Formula  Space group  Case  Method  Calculated band gap [eV]  expt.
Ta4V6GeSi  P-3m1  -  WC  0.00  -
φ-AgIn2  I4/mcm, no. 140  [110] axis strained uniaxially by +1%  DFT-HSE06  0.00  unstrained AgIn2 (C16, I4/mcm): band gap = 0 eV (a metal, no gap)
Ni-Ag-In compound Ni3Ag2In  C2, no. 5  external pressure of 20 GPa  DFT (LDA)  0.00  -
Ga2F3  C2/m  -  DFT-HSE06  3.20  -
Pd-Al compound Pd2Al  I4/mcm, no. 140  -  DFT-r2SCAN  0.00  -
LiNbS3 (lithium niobium sulfide)  R-3, no. 148  -  PBE0  2.27  -
GeSi8C  Cm, no. 8  -  DFT (LDA)  0.00  -
Ag2AlInS2Te2  C2, no. 5  -  DD-r2SCANH  1.78  -
Ca2Ag2Bi2Se3S3  Pm  -  DFT-PBEsol  1.15  -
Ga2AlN3  P3m1  -1% biaxial strain in the (0001) plane  GW (G0W0 from HSE06)  4.43  Ga2AlN3 (alloy, P63mc): band gap = 4.09 eV (film, photoluminescence peak)
O3-cobalt dioxide  -  -  MS-B86bl  0.00  -
Co-Cu compound Co9Cu5  Amm2, no. 38  (001)-plane biaxial strain: +1.2%  DFT-PBEsol  0.00  -
MoCr3Al2C2  P3m1  +0.5% biaxial strain in the (10-10) plane  HSEsol  0.00  -
ZrMn6GaSi5  P-6m2  -  HSE12s  0.00  -
C20H16Br4InS8Se8  P-1, no. 2  external pressure of 1 GPa  BEEF-vdW  0.00  -
In2HfSiO7  Cm, no. 8  [001] axis strained uniaxially by -0.8%  evGW@r2SCAN  5.50  -
Sr3Bi2S6 (strontium bismuth sulfide)  R-3m, no. 166  -  r2SCAN+D3(BJ)  1.41  -
Al2Zr2Se3S3  Pm  -  DFT-HSE06  0.00  -
HfIrPd  Cmcm  -  DFT-HSE06  0.00  -
Fe-Al-Sn compound FeAlSn  I4mm, no. 107  -  SCAN  0.00  -
Y-Ir-Au compound Y4Ir3Au  P4/mmm, no. 123  [100] axis strained uniaxially by +1%  BLYP  0.00  -
KS8 (potassium sulfide)  C2/m, no. 12  external pressure of 1.5 GPa  DFT-HSE06  0.00  -
Mg-La-Fe compound MgLa3Fe  Pm-3m, no. 221  -  DFT-HSE06  0.00  -
TlCu3Se2 (thallium copper selenide)  C2/m, no. 12  (001)-plane biaxial strain: -1.5%  DFT-PBEsol  0.00  -
BeCu2TiSe4 (beryllium copper titanium selenide)  I-42m, no. 121  -  DFT-HSE06  1.57  -
Zr4NiGaN2 (zirconium nickel gallium nitride)  P-6m2, no. 187  (0001)-plane biaxial strain: +1.5%  LAK  0.00  -
GeClBr  C2/m, no. 12  -  rev-vdW-DF2  2.35  -
MgZn4Se2Te3  R3m  -1% uniaxial strain along [11-20]  DFT-r2SCAN  1.11  -
YLuLa2O6  P-3m1  -  DFT-HSE06  3.49  -
BaLa5Se8 (barium lanthanum selenide)  I-4, no. 82  -  DFT-HSE06  0.00  -
Cs3MnO4 (cesium manganese oxide)  I-42m, no. 121  cell parameters taken from Cs3ReO4  r2SCAN0  4.79  -
Mg3ZnPb2S4Se2  P1, no. 1  (001)-plane biaxial strain: +1.5%  DFT-HSE06  2.62  -